Computed values

Crystal  Symmetry  Case  Theory  Remark  Result  experiment
Hf3Zr2Ge3  P6_3/mcm  Ta substitutional on Zr, 1/8 substitution  r2SCAN+SOC  -  average DOS within approximately ±0.4 eV of the Fermi level 0.478 states/eV per atom  -
TiSn2TaS8  P2/m  -  LDA  doubtful  average DOS within approximately ±0.4 eV of the Fermi level 0.284 states/eV per atom  -
La4YAu5  P4/mmm  -  r2SCAN  -  average DOS within approximately ±0.2 eV of the Fermi level 0.750 states/eV per atom  -
Co2ZrSi2  I4/mmm  Cd substituting for Zr, 1 in 5  r2SCAN  -  ΔE_sub 3.76 eV  -
CsCl-type NpAs(110) slab  -  t_film = 12.1 Å  PBEsol  -  surface energy σ 1.10 J m-2  -
SrZnAsF(100) slab  P4/nmm  t_film = 4.1 Å  HSE06  -  surface energy σ 0.62 J m-2  -
Pd2Au8Al(100) slab  C2/m  t_film = 20.7 Å  HSEsol  -  work function 4.94 eV  -
Zr3Ti3C2N4  Pmm2  Hf substitutional on Zr (next to 6 N), x_Hf = 8.33%  r2SCAN  -  average DOS within approximately ±0.4 eV of the Fermi level 0.326 states/eV per atom  -
WP2  C2/m  -  r2SCAN  -  unit-cell edge length a 8.483 angstrom; cell length b 3.190 angstrom; c 7.474 angstrom; lattice angle β of the conventional cell 119.3 degrees  a = 8.49, b = 3.162, c = 7.456 Å (alpha, monoclinic OsGe2-type, single crystal, single-crystal X-ray diffraction, on the paper's own axes)
Sc2Pt3Sn(10-10) slab  P-3m1  t_film = 8.0 Å  PBEsol  -  average DOS within approximately ±0.2 eV of the Fermi level 0.526 states/eV per atom  -
Pd5S2  P-1  neutral vacant Pd site (3-fold site), 28-atom simulation cell  HSE06  -  average DOS within approximately ±0.4 eV of the Fermi level 0.386 states/eV per atom  -
La3RhSe2(110) slab  I4/mmm  t_film = 12.1 Å  PBEsol  -  surface energy σ 0.63 J m-2  -